Computed values

At the PBEsol level, La2Ni2SiAs [P-6m2] shows a K_0 of 104 GPa.

According to r2SCAN, IrRhZnAl [No. 216] has a lowest q = 0 optical phonon frequency ν_opt (minus sign if imaginary) of 180.8 cm^-1.

According to r2SCAN, LiIrSe2 [No. 164] has a theoretical density of 8.175 g/cm3, an average nearest-neighbor distance of 2.578 angstrom, a cell length a of 3.804 angstrom, a cell parameter along the c axis of 5.788 angstrom and an average Se-site bond length (6 nearest neighbors) of 2.636 angstrom.

At the r2SCAN level, Sr4La2AlInO2 [No. 139] (remark: without LO-TO splitting) shows a highest Γ-point phonon frequency of 336 cm^-1.

At the r2SCAN level, ZrWCoSi2 [I-4m2] (+1.5% biaxial strain in the (110) plane) shows a lowest q = 0 optical phonon frequency ν_opt (minus sign if imaginary) of 118.6 cm^-1.

At the r2SCAN level, In4NPAs2 [No. 38] shows a lowest q = 0 optical phonon frequency ν_opt (minus sign if imaginary) of 47.64 cm^-1.

According to r2SCAN, Ta2CN [Cmc21] has a theoretical bandgap energy of 0.00 eV.

According to CHGNet 0.3.0 (machine-learned potential), LuInV2O8 [No. 119] has a V/N of 13.0 Å3/atom.

At the PBEsol+DMFT level, Co2NiAl2 [No. 160] shows a largest long-lived d-shell local moment in the paramagnetic state of 0.737 μ_B, a max. instantaneous d moment of 1.519 μ_B and a quasiparticle mass enhancement 1/Z of 2.171.

At the rVV10 level, MnS2 [R-3m] shows a net magnetization of 0.98 μB per atom.

According to rev-vdW-DF2, zinc silicon nitride [No. 160] (-1.5% isotropic strain within the (10-10) plane) has a V/N of 10.4 Å3/atom.

According to HSE06, Lu3Pd6Ag2Au [C2/m] has a DOS within ~0.4 eV of E_F of 0.257 states/eV per atom and a mixing enthalpy with respect to P4/mmm LuPd2Ag and P4/mmm LuPd2Au of -1.201 meV atom⁻¹.

At the r2SCAN level, B2AsN [P-4m2] shows a V/N of 9.5 Å3/atom.

According to LDA, HgMn3S2Te2 [No. 8] has a maximum local spin moment of 3.839 μ_B.

When unstrained BaSi2 (Pnma) is measured, the volume is 29.03 Å³/atom (diffraction). At the MACE-MPA-0 (machine-learned potential) level, orthorhombic barium silicide [No. 62] (-1.6% isotropic strain within the (010) plane) shows a V/N of 28.5 Å3/atom.

According to r2SCAN, BeZn3S4 [No. 215] (+1.6% axial strain in the [001] direction) has a V/N of 18.3 Å3/atom.

At the r2SCAN level, MgSn4Se5 [R-3m] (+0.5% biaxial strain in the (0001) plane) shows a DOS within ~0.2 eV of E_F of 0.018 states/eV per atom, a strain energy E_s of 0.325 meV atom⁻¹ and an average in-plane stress (tensile positive) of 0.411 GPa.

At the HSE06 level, YCuNiP2 [No. 119] shows a ΔE_f of -0.92 eV/atom.

At the r2SCAN level, Rb2AlF6 [P-3m1] (on the lattice of K2AlF6) (remark: without LO-TO splitting) shows a highest Γ-point phonon frequency of 610 cm^-1.

When unstrained AgAlSe2 (I-42d) is measured, the volume is 23.83 Å³/atom (diffraction). At the r2SCAN level, chalcopyrite AgAlSe2 [I-42d] (-1% uniaxial strain along [100]) shows a V/N of 24.6 Å3/atom.

According to MACE-MPA-0 (machine-learned potential), V3Cr [No. 71] has a V/N of 12.8 Å3/atom.

According to HSE12s, Ca2Rh3As [No. 166] (+0.5% isotropic strain within the (0001) plane) has a DOS within ~0.2 eV of E_F of 0.391 states/eV per atom, a strain energy E_s of 0.593 meV atom⁻¹ and an average in-plane stress (tensile positive) of 1.012 GPa.

According to LDA, In2AlGaSe4 [No. 121] has a speed of sound (longitudinal, polycrystalline) of 3.651 km/s, a v_t (polycrystal) of 2.174 km/s and an elastic Debye temperature θ_D of 248.1 K.

According to HSE06, Na3LuBr6 [No. 146] (in the unit cell of Na3LuCl6) has an average nearest-neighbor distance of 2.716 angstrom and an average Br-site bond length (4 nearest neighbors) of 2.786 angstrom.